Q: What does PBEsol give for Li (Cmcm)?
A: The calculated density is 0.570 g/cm^3, the mean nearest-neighbor separation is 3.052 Å and the average distance from Li to its 12 nearest neighbors is 3.059 Å.
In the lab, Li (bcc, Im-3m) shows a density of 0.53 g/cm³ (298 K).

Task: estimate the r2SCAN result for the (11-20) surface plane of CGe₅Si₂ (P3m1) (7.5-Å-thick slab) (remark: doubtful: it includes the strain energy of another functional's geometry).
Answer: γ_surf 0.6 J/m²

Q: What does PBEsol give for tin-site bismuth (BiSn) in Mn₂O₆SnZr (R3) (1 out of 4)?
A: The unit cell dimension a is 5.367 Å, the c-axis length is 14.30 Å, the average bond length at the dopant site (6 nearest neighbors) is 2.320 Å and the per-atom volume change ΔV/V0 is 0.832 %.

Q: What does HSE06 give for a neutral arsenic-site vacancy (VAs) (site 3 of 5) in ordered Ga₀.₆Al₀.₄As (P1) (30-atom supercell)?
A: The computed E_LUMO − E_HOMO is 0.000 eV.

Task: estimate the PBE+D3(BJ) result for a 2D sheet of ordered NbS₁.₅Te₀.₅ (Pmn2₁) (2-layer).
Answer: computed band gap Eg 0.0 eV

Q: What does PBE+D3(BJ) give for a sheet of GaSe (P-6m2) (3 layers)?
A: The computed band gap Eg is 1.2 eV.
Experimentally, GaSe (single tetralayer (Se-Ga-Ga-Se), P-6m2) has an optical gap of 3.3 eV (monolayer, cathodoluminescence).

Q: What does rVV10 give for the (101) surface of MoCo (P4/mmm) (17.0 Å film)?
A: The mean density of states in a window of roughly ±0.2 eV centred on EF is 0.875 states/eV per atom.

Task: estimate the PBE+D3(BJ) result for AlGaS₃ (R3c).
Answer: volume 17 Å^3/atom

Q: What does PW91 give for the (10-10) surface plane of CNTi₂ (R-3m) (4.3-Å-thick slab) (remark: doubtful: it includes the strain energy of another functional's geometry)?
A: The γ_surf is 3.4 J/m².

Q: What does PBE give for IrPd₂ (Cmmm)?
A: The volume is 15 Å^3/atom.

Task: estimate the rev-vdW-DF2 result for AlGaO₃ (R3m).
Answer: volume 10 Å^3/atom

Task: estimate the PBEsol result for Ga₂InN₄Sc (P2/m).
Answer: ω_max(Γ) of the simulation cell 606.2 cm^-1